MgB<sub>2</sub>O<sub>4</sub> (space group C2/c, #15)
functional: vdW-DF2
mean atomic volume: 8.2 A^3/atom

SeO2 (space group P42/mbc)
functional: rVV10
mean atomic volume: 15.1 A^3/atom
experiment: volume 14.75 Å³/atom (286 K, diffraction)

Hf<sub>2</sub>InC MAX phase, at 8 GPa
functional: TPSS
mean atomic volume: 16.6 A^3/atom

TiV2O4 (space group Imma)
functional: DFT-HSE06
mean atomic volume: 10.9 A^3/atom

HfTiZnIn (space group P4mm, #99), -1.2% biaxial strain in the (001) plane
functional: PET-OMAD-S (machine-learned potential)
mean atomic volume: 17.7 A^3/atom

B20 RuSi, +0.5% uniaxial strain along [110]
functional: PET-MAD-S 1.6 (machine-learned potential)
mean atomic volume: 13.1 A^3/atom

Ga<sub>5</sub>In<sub>3</sub>N<sub>6</sub>As<sub>2</sub> (space group P3m1, #156)
functional: HSEsol
mean atomic volume: 15.0 A^3/atom

GaTaO<sub>4</sub> (space group F-43m, #216)
functional: OFR2
mean atomic volume: 25.1 A^3/atom

ZrSnSSe3 (space group P3m1), at 1 GPa
functional: HSE06+D3
mean atomic volume: 24.5 A^3/atom

C15 NbCr<sub>2</sub>
functional: DFT-HSE06
mean atomic volume: 13.5 A^3/atom
experiment: volume 14.13 Å³/atom (diffraction)

PbSc<sub>2</sub>HfO<sub>6</sub> (space group R3, #146)
functional: vdW-DF3-opt2
mean atomic volume: 13.0 A^3/atom

ZnGeO<sub>3</sub> ilmenite
functional: optPBE-vdW
mean atomic volume: 10.4 A^3/atom

Pd<sub>5</sub>InAs (space group P4/mmm, #123)
functional: DFT-PBEsol
mean atomic volume: 15.8 A^3/atom

ReFeCo (space group P3m1, #156)
functional: DFT-HSE06
remark: doubtful
mean atomic volume: 13.3 A^3/atom

TiW<sub>3</sub>CN<sub>3</sub> (space group Pmm2, #25)
functional: DFT (LDA)
mean atomic volume: 9.8 A^3/atom

LaBiRuAlO6 (space group R3)
functional: TM
mean atomic volume: 11.7 A^3/atom

HfTi2N2 (space group Immm)
functional: MS-B86bl
mean atomic volume: 12.3 A^3/atom

Sr<sub>2</sub>ZnO<sub>3</sub> (space group Pnma, #62)
functional: rigid-ion Morse (force field)
mean atomic volume: 14.7 A^3/atom

Cu2MgSiS3Te (space group Cm)
functional: PET-OMat-S (machine-learned potential)
mean atomic volume: 20.9 A^3/atom

CsKBi<sub>2</sub>O<sub>4</sub> (space group C2, #5)
functional: DFT (LDA)
mean atomic volume: 20.6 A^3/atom

InGa2Al2Sb5 (space group I-4m2)
functional: DFT-PBEsol
mean atomic volume: 30.0 A^3/atom

RbIO3 (space group R3m)
functional: rSCAN
mean atomic volume: 18.4 A^3/atom
experiment: RbIO3 (Pm-3m): volume 18.47 Å³/atom (diffraction)

AgCuCo<sub>2</sub>O<sub>4</sub> (space group P-6m2, #187)
functional: DFT-r2SCAN
mean atomic volume: 10.3 A^3/atom

TaPt<sub>2</sub> (space group I4/mmm, #139)
functional: DFT-PBEsol
mean atomic volume: 15.9 A^3/atom
experiment: TaPt2 (Cmcm): volume 15.90 Å³/atom (diffraction)